When Ba2Cu2STeSe [Cm] ((001) in-plane biaxial strain of -1%) is calculated with M06-2X, the calculated minimum direct band gap is 4.119 eV.
We ran DFT (r2SCAN) on In2S3 (indium sulfide) [C2/m] ((001)-plane biaxial strain: +3%, cell clamped out of plane) and found that its average nearest-neighbour interatomic distance is 2.587 angstrom, its shortest S–neighbor distance in the first coordination shell is 2.580 angstrom and its maximum first-shell S–neighbour separation r_max is 2.895 angstrom.
When InSnSb [F-43m] is calculated with DFT (r2SCAN), the lowest Γ-point phonon frequency excluding acoustic modes (imaginary reported as negative) is 57.76 1/cm.
When TaPd3 [Pmmn] is calculated with DFT (LDA) (remark: doubtful: it includes the strain energy of another functional's geometry), the heat of formation is -0.50 eV atom⁻¹. In the lab, TaPd3 (I4/mmm) shows a formation enthalpy of -144.4 kJ/mol (direct synthesis calorimetry at 1473 K).
When In5Ni [P4/mmm] is calculated with PET-OMat-S (machine-learned potential), the heat of formation is 0.00 eV atom⁻¹.
We ran hybrid DFT (HSE06) on VZrCN [P4/nmm] (remark: doubtful: it includes the strain energy of another functional's geometry) and found that its heat of formation is -1.11 eV atom⁻¹.
When Fr2Na3Br2Cl3 [Cm] is calculated with DFT (r2SCAN), the mean separation ⟨d⟩ between bromine and its 2 closest neighbors is 2.898 angstrom and the mean separation ⟨d⟩ between chlorine and its 2 closest neighbors is 2.812 angstrom.
We ran PET-OMAD-S (machine-learned potential) on zincblende Si0.5Ge0.5 [F-43m] (at 6 GPa) (remark: without LO-TO splitting) and found that its top zone-centre optical mode is 432 1/cm. In the lab, Si0.5Ge0.5 (diamond-type random alloy, Fd-3m) shows a highest zone-centre phonon of 490 cm⁻¹ (film, 300 K, Raman scattering).